First-principles data

r2SCAN+U+rVV10 run on KVHCl2 (Cmcm, #63) finished: V/N = 20.7 Å³ per atom
DFT (r2SCAN) run on NaCaPt2In (Imm2, #44) finished: V/N = 21.9 Å³ per atom
r2SCAN+rVV10 run on LiOsWO6 (P2_1/c, #14) finished: V/N = 10.3 Å³ per atom
r2SCAN+rVV10 run on CsCoFeF7 (P4/n, #85) finished: V/N = 14.9 Å³ per atom
DFT (r2SCAN) run on thallium(I) carbonate (Cmc2_1, #36) finished: V/N = 18.1 Å³ per atom
DFT (r2SCAN) run on Ti4GaC3 MAX phase finished: V/N = 11.9 Å³ per atom
DFT (r2SCAN) run on V2Fe4AlSi (R-3m, #166) finished: V/N = 11.2 Å³ per atom
r2SCAN+U run on ScHf2V2F15 (R3c) finished: V/N = 15.9 Å³ per atom
DFT-PBE run on CsLuS2 (R-3m, #166) finished: V/N = 28.2 Å³ per atom
r2SCAN+U run on Fe2VSbO6 (P1, #1) finished: V/N = 11.2 Å³ per atom
DFT (r2SCAN) run on K2CuAuBr6 (P2_1/c, #14) finished: V/N = 30.7 Å³ per atom
DFT (r2SCAN) run on B2O3 (C2) finished: V/N = 12.5 Å³ per atom; vs measured: B2O3 (P3121): volume 9.05 Å³/atom (diffraction)